{"compound": "W2SSe3", "space_group": "P2/m", "system": "ε_biax = +1% in the (001) plane", "method": "HSE06@PBE", "computed lowest direct band-gap energy E_dir [eV]": 1.668}
{"compound": "Pb2HfTiO6", "space_group": "Fm-3m", "method": "DFT-PBE", "remark": "doubtful", "electron band mass [m₀]": 0.83}
{"compound": "TaWNb2P4", "space_group": "Amm2", "method": "PET-OMat-S (machine-learned potential)", "bulk modulus B [GPa]": 197}
{"compound": "Cu2NiSn", "space_group": "Amm2", "method": "DFT-PBEsol", "longest Cu bond length in the first coordination shell [Å]": 2.921}
{"compound": "Sr3TiMoO7", "space_group": "I4mm", "method": "PET-OMat-S (machine-learned potential)", "atomic volume [Å3/atom]": 13.8}
{"compound": "β-NaFeO2-type magnesium silicon nitride", "system": "under uniaxial strain of -1% in the [100] direction", "observed": "MgSiN2 (Pna21): a = 5.282, b = 6.459, c = 4.986 Å (293 K, powder XRD, on the paper's own axes); unstrained MgSiN2 (Pna21): density = 3.12 g/cm³ (X-ray density, X-ray powder diffraction)", "method": "DFT-PBE", "unit-cell parameter a [Å]": 5.256, "unit-cell parameter b [Å]": 6.524, "lattice constant c [Å]": 5.030, "theoretical density [g cm⁻³]": 3.096, "average nearest-neighbor distance ⟨d_NN⟩ [Å]": 1.833, "d_min(Mg–first shell) [Å]": 2.078}
{"compound": "carbon", "system": "sheet, uniaxial ΔL/L_0 = +1% along the in-plane direction orthogonal to a shortest lattice vector", "method": "DFT-PBEsol", "remark": "doubtful", "work function Φ [eV]": 4.34}
{"compound": "In2Ga2AlSb5", "space_group": "Imm2", "method": "SevenNet-l3i5 (machine-learned potential)", "bulk modulus B [GPa]": 34}
{"compound": "LiPrTl2", "space_group": "R-3m", "system": "ε_biax = -2.4% in the (10-10) plane", "method": "DFT-PBE", "lattice constant c [Å]": 12.67, "theoretical density [g cm⁻³]": 8.958, "average nearest-neighbor distance ⟨d_NN⟩ [Å]": 3.147, "d_min(Li–first shell) [Å]": 3.127, "longest Li bond length in the first coordination shell [Å]": 3.390, "(10-10) out-of-plane strain [%]": 2.225}
{"compound": "WMoTe2S2", "system": "sheet, biaxially strained in plane by +4.8%", "method": "DFT-r2SCAN", "mean density of states in a window of roughly ±0.2 eV centred on E_F [states/eV per atom]": 0.293}
{"compound": "CdHg3SeTe3", "space_group": "P4/mmm", "method": "DFT-PBEsol", "unit-cell parameter a [Å]": 5.939, "lattice constant c [Å]": 5.919, "theoretical density [g cm⁻³]": 9.353, "average nearest-neighbor distance ⟨d_NN⟩ [Å]": 2.959}
{"compound": "HfSn", "space_group": "R-3m", "method": "DFT-PBEsol", "mean density of states in a window of roughly ±0.2 eV centred on E_F [states/eV per atom]": 0.729, "ΔE (vs. P213 phase) [meV/atom]": 118.6}
{"compound": "Sc5AlN6", "space_group": "Cm", "system": "on the lattice of Ga5AlN6", "method": "DFT-PBEsol", "computed lowest direct band-gap energy E_dir [eV]": 1.895}
{"compound": "Li3In2", "space_group": "P-3m1", "observed": "Li3In2 (R-3m): formation enthalpy = -130.5 kJ/mol (298 K, solution calorimetry in liquid tin)", "method": "DFT-PBE", "ΔH_f [eV per atom]": -0.18}
{"compound": "anti-K2NiF4-type Ba4As2O", "system": "+2.4% (100) biaxial strain, out-of-plane dimension fixed", "method": "DFT-PBEsol", "computed energy gap [eV]": 0.57}
{"compound": "KHgCl3", "space_group": "Pm-3m", "system": "at 0.5 GPa", "method": "RPBE", "mean density of states in a window of roughly ±0.2 eV centred on E_F [states/eV per atom]": 0.025}